First-principles data

tetragonal BaMgPF (space group P4/nmm); r2SCAN+rVV10; lattice constant a: 4.300 Å; lattice constant c: 9.435 Å; density: 4.027 g/cm³; mean distance to the nearest neighbour: 2.609 Å [experiment: a = 4.31, c = 9.503 Å (LaOAgS-type (1111) tetragonal, 293 K, powder XRD)]
tetragonal ordered Ga0.6In0.4P0.4Sb0.6 (space group I-4m2); HSE06 hybrid DFT; calculated smallest direct gap: 0.344 eV
monoclinic Ag3Cu5 (space group P2/m), (001) in-plane biaxial strain of +3%; DFT (PBEsol) (remark: doubtful: the k-mesh, or the interpolation on it, may be too coarse); density of states within about 0.2 eV of the Fermi level: 0.298 states/eV per atom
NiAs-type AlP (space group P63/mmc), -0.75% biaxial strain in the (11-20) plane; HSE06 hybrid DFT; density of states within about 0.2 eV of the Fermi level: 0.083 states/eV per atom; energy relative to the unstrained cell: 1.300 meV/atom; mean in-plane stress, positive in tension: -1.753 GPa
Zr2TiGe (space group Cmcm); AM05; density of states within about 0.2 eV of the Fermi level: 0.858 states/eV per atom
LaRu2FeO6 (space group R3), +2.4% biaxial strain in the (0001) plane; OFR2; density of states within about 0.2 eV of the Fermi level: 0.962 states/eV per atom; spin polarisation near the Fermi level: 2.38 %; largest spin moment on one atom: 3.727 μB
Cs4RbKP2 (space group P-6m2); PET-MAD-S 1.6 (machine-learned potential); bulk modulus: 13 GPa
rhombohedral Mg2MoInO6 (space group R3), +2% biaxial strain parallel to (0001), zero out-of-plane strain; PBEsol+U; net moment: 0.10 μB per atom
rhombohedral LiBi2NbO6 (space group R3), R3 site ordering, fraction of unlike pairs = 71%; r2SCAN meta-GGA (remark: doubtful: a label or description may not fit the structure that was computed); median energy of the optical transitions: 6.473 eV
tetragonal Ba4BiTe2I (space group I4/mmm); PET-MAD-S 1.6 (machine-learned potential); elastic constant C44: 10.59 GPa; Poisson's ratio (Hill average): 0.241; longitudinal speed of sound in a polycrystal: 2.983 km/s; transverse speed of sound in a polycrystal: 1.743 km/s; elastic Debye temperature: 162.0 K
cubic CaLaAuCu (space group F-43m); PET-OMAD-S (machine-learned potential); bulk modulus: 58 GPa
Mg2InN (space group R-3m); HSE06 hybrid DFT; elastic constant C13: 13.56 GPa; elastic constant C33: 111.8 GPa; elastic constant C44: 12.79 GPa; Poisson's ratio (Hill average): 0.274; longitudinal speed of sound in a polycrystal: 5.088 km/s; transverse speed of sound in a polycrystal: 2.839 km/s
tetragonal Ti2FeIr2PdTl2 (space group P-4m2), in the Ti2FeIr2PdAl2 lattice; DFT (PBEsol); mean distance to the nearest neighbour: 2.590 Å; mean distance from the Tl site to its 14 nearest neighbours: 2.788 Å
trigonal RePtSe2Te2 (space group P-3m1); HSE06 hybrid DFT; calculated band gap: 0.00 eV
hexagonal LaF3 (space group P63/mmc), uniaxial strain ε = +1% along [0001]; QSGW; onset of strong absorption (10 per μm): 13.07 eV; reflectance at 589 nm: 4.367 %; refractive index at 589 nm: 1.528; extinction coefficient at 589 nm: 0.000; refractive index at 193 nm: 1.579; extinction coefficient at 193 nm: 0.000 [experiment: unstrained LaF3 (P-3c1): refractive index 1.639 (single crystal, at 325 nm, 300 K)]
rhombohedral FrK2Ag3Sb2 (space group R-3m), in the FrRb2Ag3Sb2 lattice; DFT (PBEsol); mean distance to the nearest neighbour: 3.119 Å; mean distance from the K site to its 14 nearest neighbours: 3.822 Å